First-principles data

| formula | space group | case | experimental value | theory | result |
|---|---|---|---|---|---|
| SiGe | P3m1 | +3% biaxial strain in the (0001) plane | - | DFT (r2SCAN) | unit-cell edge length a 4.032 Å; unit cell dimension c 15.92 Å; calculated density 3.732 g/cm3; average nearest-neighbor distance 2.413 Å; smallest first-neighbour distance of silicon 2.404 Å; longest center-to-vertex distance in the Si coordination polyhedron 2.454 Å |
| Ba3P2O2Se6 | P-3m1 | (0001) biaxial strain, ε = -0.75% | - | DFT (r2SCAN) | unit-cell edge length a 7.221 Å; unit cell dimension c 8.013 Å; calculated density 4.496 g/cm3; average nearest-neighbor distance 2.139 Å; smallest first-neighbour distance of oxygen 1.515 Å; longest center-to-vertex distance in the O coordination polyhedron 1.515 Å |
| Mg-Zr-Ga compound MgZrGa2 | P4/mmm | - | - | DFT (r2SCAN) | unit-cell edge length a 4.222 Å; unit cell dimension c 4.000 Å; calculated density 5.939 g/cm3; average nearest-neighbor distance 2.908 Å |
| rock-salt barium oxide | Fm-3m | - | a = 5.539 Å (NaCl type, 298 K), density 6.09 g/cm³ (halite, calculated from molar volume) | DFT (r2SCAN) | unit-cell edge length a 5.542 Å; calculated density 5.982 g/cm3; average nearest-neighbor distance 2.771 Å; average distance d_avg from Ba to the 6 nearest atoms 2.771 Å |
| ordered Sc0.4In0.2Al0.4N | R-3m | - | - | DFT (r2SCAN) | unit-cell edge length a 3.082 Å; unit cell dimension c 37.84 Å; calculated density 5.262 g/cm3; average nearest-neighbor distance 2.152 Å |
| K2TlCl3 (potassium thallium chloride) | Immm | (100) biaxial strain, ε = +1% | - | hybrid DFT (HSE06) | unit-cell edge length a 4.485 Å; lattice parameter b 6.464 Å; unit cell dimension c 13.75 Å; calculated density 3.241 g/cm3; average nearest-neighbor distance 3.183 Å; smallest first-neighbour distance of thallium 3.232 Å |
| ordered LaAl0.25Ga0.75 | Cm | (001) biaxial strain, ε = -1% | - | DFT (r2SCAN) | unit-cell edge length a 9.162 Å; lattice parameter b 8.451 Å; unit cell dimension c 6.257 Å; calculated density 5.838 g/cm3; average nearest-neighbor distance 2.914 Å; smallest first-neighbour distance of gallium 2.601 Å |
| PbSn4SeTe4 | I4mm | - | - | DFT (r2SCAN) | unit-cell edge length a 4.493 Å; unit cell dimension c 32.03 Å; calculated density 6.532 g/cm3; average nearest-neighbor distance 2.986 Å |
| BeCd4S5 (beryllium cadmium sulfide) | I-4 | - | - | DFT (r2SCAN) | unit-cell edge length a 8.921 Å; unit cell dimension c 5.691 Å; calculated density 4.538 g/cm3; average nearest-neighbor distance 2.333 Å; smallest first-neighbour distance of beryllium 2.137 Å; longest center-to-vertex distance in the Be coordination polyhedron 2.137 Å |
| V-Mo compound VMo | Cmmm | - | - | DFT (r2SCAN) | unit-cell edge length a 3.070 Å; lattice parameter b 4.445 Å; unit cell dimension c 4.219 Å; calculated density 8.474 g/cm3; average nearest-neighbor distance 2.609 Å |
| In2BP3 | I-4m2 | - | - | DFT-PBEsol | unit-cell edge length a 3.746 Å; unit cell dimension c 17.15 Å; calculated density 4.601 g/cm3; average nearest-neighbor distance 2.302 Å; smallest first-neighbour distance of boron 2.130 Å; longest center-to-vertex distance in the B coordination polyhedron 2.130 Å |
| HfWO4 (hafnium tungsten oxide) | Cmmm | - | - | DFT (r2SCAN) | unit-cell edge length a 6.767 Å; lattice parameter b 6.928 Å; unit cell dimension c 3.058 Å; calculated density 9.875 g/cm3; average nearest-neighbor distance 2.027 Å |
| rock-salt vanadium carbide | Fm-3m | - | a = 4.173 Å (B1), density 5.77 g/cm³ (specific gravity) | DFT (r2SCAN) | unit-cell edge length a 4.149 Å; calculated density 5.856 g/cm3; average nearest-neighbor distance 2.074 Å; average distance d_avg from V to the 6 nearest atoms 2.074 Å |
| ordered In0.5Ga0.5As0.5Sb0.5 | P4mm | (001) biaxial strain, ε = +1.5% | - | DFT (r2SCAN) | unit-cell edge length a 3.919 Å; unit cell dimension c 6.907 Å; calculated density 5.966 g/cm3; average nearest-neighbor distance 2.657 Å; smallest first-neighbour distance of gallium 2.717 Å; longest center-to-vertex distance in the Ga coordination polyhedron 2.813 Å |
| Te2As2S | R-3m | at 1 GPa | - | rev-vdW-DF2 | unit-cell edge length a 3.907 Å; unit cell dimension c 28.26 Å; calculated density 5.827 g/cm3; average nearest-neighbor distance 2.761 Å; smallest first-neighbour distance of arsenic 2.736 Å; longest center-to-vertex distance in the As coordination polyhedron 2.798 Å |
| Ba3Sc2Cu2O5S2 | I4/mmm | -0.75% uniaxial strain along [001] | unstrained Ba3Sc2Cu2O5S2 (I4/mmm): a = 4.145, c = 27.124 Å (synchrotron powder XRD) | DFT (r2SCAN) | unit-cell edge length a 4.144 Å; unit cell dimension c 27.05 Å; calculated density 5.527 g/cm3; average nearest-neighbor distance 2.309 Å; smallest first-neighbour distance of scandium 1.979 Å; longest center-to-vertex distance in the Sc coordination polyhedron 2.090 Å |
| Sc2Se2Te | Immm | (100) biaxial strain, ε = +1% | - | DFT (r2SCAN) | unit-cell edge length a 3.965 Å; lattice parameter b 5.430 Å; unit cell dimension c 12.79 Å; calculated density 4.527 g/cm3; average nearest-neighbor distance 2.740 Å; smallest first-neighbour distance of selenium 2.695 Å |
| ordered Cd0.5Mg0.5S0.75Se0.25 | Pmm2 | at 2 gigapascals | - | DFT (r2SCAN) | unit-cell edge length a 4.093 Å; lattice parameter b 4.102 Å; unit cell dimension c 11.45 Å; calculated density 3.875 g/cm3; average nearest-neighbor distance 2.467 Å; smallest first-neighbour distance of selenium 2.526 Å |
| CdGaAlSSe3 | P1 | (001) biaxial strain, ε = +1% | - | hybrid DFT (HSE06) | unit-cell edge length a 5.810 Å; lattice parameter b 5.858 Å; unit cell dimension c 6.674 Å; calculated density 4.410 g/cm3; average nearest-neighbor distance 2.376 Å; smallest first-neighbour distance of cadmium 2.574 Å |
| ordered Ba0.5Sr0.5Te | P4/mmm | - | - | DFT (r2SCAN) | unit-cell edge length a 4.881 Å; unit cell dimension c 6.901 Å; calculated density 4.850 g/cm3; average nearest-neighbor distance 3.451 Å; minimum Sr–neighbor distance d_min 3.451 Å |
| Hf-Mo-Pt compound HfMoPt4 | Pmmm | - | - | DFT-PBEsol | unit-cell edge length a 2.850 Å; lattice parameter b 3.874 Å; unit cell dimension c 8.498 Å; calculated density 18.67 g/cm3; average nearest-neighbor distance 2.760 Å |
| Mg5ZnTe6 (magnesium zinc telluride) | P-31m | uniaxial strain ε = -2% along [0001] | - | hybrid DFT (HSE06) | unit-cell edge length a 7.282 Å; unit cell dimension c 6.653 Å; calculated density 5.177 g/cm3; average nearest-neighbor distance 2.927 Å; smallest first-neighbour distance of zinc 2.912 Å; longest center-to-vertex distance in the Zn coordination polyhedron 2.912 Å |
| TaWS3Te | P3m1 | - | - | r2SCAN+D3(BJ) | unit-cell edge length a 3.334 Å; unit cell dimension c 12.64 Å; calculated density 8.030 g/cm3; average nearest-neighbor distance 2.490 Å; smallest first-neighbour distance of tantalum 2.466 Å; longest center-to-vertex distance in the Ta coordination polyhedron 2.471 Å |
| dicobalt silicide | Fm-3m | - | Co2Si (C37, Pnma): density 7.28 g/cm³ | DFT-PBEsol | unit-cell edge length a 5.209 Å; calculated density 6.857 g/cm3; average nearest-neighbor distance 2.256 Å; average distance d_avg from Si to the 8 nearest atoms 2.256 Å |
| Na2PtSe2 | Cmc21 | - | - | DFT (r2SCAN) | unit-cell edge length a 3.709 Å; lattice parameter b 10.75 Å; unit cell dimension c 11.31 Å; calculated density 5.880 g/cm3; average nearest-neighbor distance 2.674 Å; average distance d_avg from Pt to the 4 nearest atoms 2.482 Å |
| r-boron nitride | - | (0001) biaxial strain, ε = +1.5% | unstrained BN (rhombohedral, R3m): a = 2.504, c = 10.01 Å (hexagonal axes), density 2.25 g/cm³ | r2SCAN+rVV10 | unit-cell edge length a 2.540 Å; unit cell dimension c 9.689 Å; calculated density 2.285 g/cm3; average nearest-neighbor distance 1.466 Å; smallest first-neighbour distance of boron 1.466 Å; longest center-to-vertex distance in the B coordination polyhedron 1.466 Å |
| TaMo | C2/m | - | - | DFT (r2SCAN) | unit-cell edge length a 9.700 Å; lattice parameter b 4.535 Å; unit cell dimension c 5.523 Å; calculated density 13.75 g/cm3; average nearest-neighbor distance 2.748 Å; conventional unit cell angle β 124.4 degrees |
| Hf2ZrSnSe8 (hafnium zirconium tin selenide) | C2/m | - | - | r2SCAN+rVV10 | unit-cell edge length a 12.41 Å; lattice parameter b 7.581 Å; unit cell dimension c 9.037 Å; calculated density 6.437 g/cm3; average nearest-neighbor distance 2.680 Å; conventional unit cell angle β 133.3 degrees |
| Rb2KInBr4 (rubidium potassium indium bromide) | P2/m | uniaxial strain ε = -1% along [001] | - | DFT (r2SCAN) | unit-cell edge length a 8.318 Å; lattice parameter b 4.808 Å; unit cell dimension c 8.236 Å; calculated density 3.447 g/cm3; average nearest-neighbor distance 3.353 Å; smallest first-neighbour distance of indium 3.335 Å |
| NiHgF6 (nickel mercury fluoride) | R-3 | - | - | DFT (r2SCAN) | unit-cell edge length a 4.998 Å; unit cell dimension c 13.96 Å; calculated density 6.160 g/cm3; average nearest-neighbor distance 1.844 Å |
| Ca-Mg-Au-Zn compound CaMgAu2Zn | F222 | - | - | DFT (r2SCAN) | unit-cell edge length a 5.800 Å; lattice parameter b 5.806 Å; unit cell dimension c 12.39 Å; calculated density 8.338 g/cm3; average nearest-neighbor distance 2.785 Å; average distance d_avg from Au to the 5 nearest atoms 2.693 Å |
| Ba-Au-Ga compound Ba2Au3Ga | Pmm2 | - | - | DFT-PBEsol | unit-cell edge length a 4.291 Å; lattice parameter b 4.661 Å; unit cell dimension c 8.095 Å; calculated density 9.592 g/cm3; average nearest-neighbor distance 2.879 Å |